Simulation summary

Q: What does PET-OMAD-S (machine-learned potential) give for hexagonal Cu2BiSb (copper bismuth antimonide) (P-6m2) (-2% biaxial strain in the (0001) plane)?
A: The average volume per atom is 19.4 Å³/atom.

Task: estimate the PBEsol result for Hf2WMo3N6 (P3m1) (at 4 GPa).
Answer: electronic density of states near the Fermi level (within about 0.4 eV) 0.346 states/eV per atom

Q: What does LDA give for tetrataenite (NiFe) (started as Cmmm)?
A: The heat of formation is -0.05 eV/atom.

Q: What does SevenNet-l3i5 (machine-learned potential) give for orthorhombic ordered Al0.5Ga0.5As (Pmn21)?
A: The configurational energy (Pm ordering taken as zero) is 0.846 meV atom⁻¹.

Q: What does r2SCAN give for trigonal potassium dichloroargentate (P-3m1)?
A: The calculated E_g^dir is 3.249 eV.

Q: What does r2SCAN give for rock-salt lead sulfide?
A: The average volume per atom is 26.7 Å³/atom.
Measurements on it find a volume of 25.86 Å³/atom (120 K, diffraction).

Q: What does PBEsol give for cubic CoCu intermetallic (Fd-3m)?
A: The theoretical density is 9.285 g cm⁻³, the mean nearest-neighbor separation is 2.493 angstrom and the unit-cell edge length a is 7.050 angstrom.

Task: estimate the PBEsol result for Ti6VC2N5 (R3m).
Answer: average volume per atom 9.3 Å³/atom